Simulation summary

monoclinic WO3 in No. 14 / HSE12s / theoretical lowest direct band-gap energy E_dir 2.824 eV [measured: smallest direct gap = 3.5 eV (direct optical gap, photoelectrochemical)]
Ba2InAsO6 in Fm-3m / DFT-LDA (remark: doubtful: the gap is so narrow that the bands may be crossed or inverted) / theoretical lowest direct band-gap energy E_dir 0.100 eV
In3AlP3Bi in No. 160 / DFT-LDA (remark: doubtful: the gap is so narrow that the bands may be crossed or inverted) / theoretical lowest direct band-gap energy E_dir 0.092 eV
Cd3Al2O6 in No. 139, at 6 GPa / r2SCAN meta-GGA / theoretical lowest direct band-gap energy E_dir 1.457 eV
GaBNP in No. 156 / PBE0@PBE / theoretical lowest direct band-gap energy E_dir 2.021 eV
CaHg2Zn2Te5 in No. 160 / HSE06 hybrid DFT / theoretical lowest direct band-gap energy E_dir 1.027 eV
Al4BP5 in No. 160, on the lattice of Al4BAs5 / HSE06 hybrid DFT / theoretical lowest direct band-gap energy E_dir 1.513 eV
LuGa2AlO6 in No. 148 / r2SCAN meta-GGA / theoretical lowest direct band-gap energy E_dir 4.068 eV
MgGeSe2 in P-3m1 / HSE06 hybrid DFT / theoretical lowest direct band-gap energy E_dir 1.367 eV
CuBS2 in No. 122, +4.5% uniaxial strain along [001], other dimensions held / HSE06 hybrid DFT / theoretical lowest direct band-gap energy E_dir 3.106 eV [measured: unstrained CuBS2 (I-42d): band gap = 3.61 eV (powder, UV-Vis diffuse reflectance)]
TiAs2O6F2 in No. 147 / GW (G0W0@PBEsol) / theoretical lowest direct band-gap energy E_dir 5.464 eV
TlYS2 in No. 160, on the lattice of CsYS2 / DD-RSH-CAM / theoretical lowest direct band-gap energy E_dir 3.659 eV
Rb2TiCl2I4 in C2/m / HSE06 hybrid DFT / theoretical lowest direct band-gap energy E_dir 2.087 eV / reciprocal of the direction-averaged inverse hole effective mass 1.305 m_0
CdCN2 in No. 166, +1.5% shear strain between [0001] and [11-20] / HSE06 hybrid DFT / theoretical lowest direct band-gap energy E_dir 3.674 eV / E(ε) − E(0) 0.140 meV atom⁻¹ / stress in shear 0.208 GPa
SrZnO2 in Cmcm, on the lattice of BaZnO2 / DD-RSH-CAM / theoretical lowest direct band-gap energy E_dir 4.380 eV [measured: SrZnO2 (Pnma): band gap = 3.95 eV (nanostructure, optical absorption edge)]
Y3Sc2GaN6 in No. 65, on the lattice of Y3Sc2InN6 / B3PW91 / theoretical lowest direct band-gap energy E_dir 1.552 eV
BSi2As in No. 122, +0.75% biaxial strain in the (001) plane / GW (G0W0@HSE06) / theoretical lowest direct band-gap energy E_dir 0.761 eV
YSc2GaN4 in No. 65, -2.4% biaxial strain in the (001) plane / r²SCANh / theoretical lowest direct band-gap energy E_dir 1.350 eV
Ag2ZnSnS2Te2 in No. 42 / HSE06 hybrid DFT / theoretical lowest direct band-gap energy E_dir 0.359 eV
CaClI in No. 12, +3% uniaxial strain along [001] / HSE06+D3 / theoretical lowest direct band-gap energy E_dir 5.346 eV / E(ε) − E(0) 2.839 meV atom⁻¹ / applied uniaxial stress (σ > 0 for tension) 0.895 GPa
open-framework Si (Si24) / HSE06 hybrid DFT / theoretical lowest direct band-gap energy E_dir 1.105 eV [measured: smallest direct gap = 1.39 eV (powder, optical absorption edge)]
4H-SiC in P63mc, -0.5% biaxial strain in the (10-10) plane / DFT-LDA / theoretical lowest direct band-gap energy E_dir 3.304 eV [measured: unstrained SiC (3C, F-43m): smallest direct gap = 6.0 eV (298 K)]
ordered Ga0.25Al0.75As0.25Sb0.75 in No. 156 / HSE06 hybrid DFT / theoretical lowest direct band-gap energy E_dir 0.272 eV
BaCa2Br6 in No. 162, +2.4% uniaxial strain along [0001] / HSE06 hybrid DFT / theoretical lowest direct band-gap energy E_dir 5.955 eV / E(ε) − E(0) 0.858 meV atom⁻¹ / applied uniaxial stress (σ > 0 for tension) 0.310 GPa
Be2Zn3S2Se3 in No. 160 / PBE0 / theoretical lowest direct band-gap energy E_dir 3.719 eV
ordered Mg0.25Cd0.5Hg0.25S in No. 121, +1% biaxial strain in the (001) plane / HSE06 hybrid DFT / theoretical lowest direct band-gap energy E_dir 2.118 eV
C2Cl4S2 in No. 14 / evGW0@r²SCAN / theoretical lowest direct band-gap energy E_dir 5.649 eV
NaAgTe in No. 67 / HSE06 hybrid DFT / theoretical lowest direct band-gap energy E_dir 2.937 eV
ordered Mg0.5Hg0.25Zn0.25Te in No. 25, +0.8% biaxial strain in the (100) plane / HSE06 hybrid DFT / theoretical lowest direct band-gap energy E_dir 1.722 eV
BaCaF4 in I41/amd, on the lattice of SrCaF4 / DFT (PBEsol) / theoretical lowest direct band-gap energy E_dir 7.446 eV
CuTlGeS4 in No. 82 / TASK / theoretical lowest direct band-gap energy E_dir 1.075 eV
HfGe3O8 in No. 10, on the lattice of HfTi3O8 / HSE06 hybrid DFT / theoretical lowest direct band-gap energy E_dir 2.680 eV